HISS run on cubic Re3Ga intermetallic (#225) finished: volume per atom = 14 Å3/atom
DFT-PBEsol run on lautite (CuAsS) finished: volume per atom = 19 Å3/atom [observed: volume 19.37 Å³/atom (diffraction)]
DFT-PBEsol run on tetragonal Ag2InGaTe4 (silver indium gallium telluride) (#82), P = 4 GPa finished: volume per atom = 29 Å3/atom
DFT-r2SCAN run on orthorhombic MgB2C2 (#58) finished: volume per atom = 9 Å3/atom
BEEF-vdW run on orthorhombic SrAgCuSi2 (strontium silver copper silicide) (#22) finished: volume per atom = 19 Å3/atom
LAK run on YAsO3 (R3m) finished: volume per atom = 18 Å3/atom
SevenNet-0 (machine-learned potential) run on ZrVZn (P4/nmm), at 2.5 GPa finished: volume per atom = 17 Å3/atom
MACE-MPA-0 (machine-learned potential) run on orthorhombic Si5C3 (#38), P = 16 GPa finished: volume per atom = 11 Å3/atom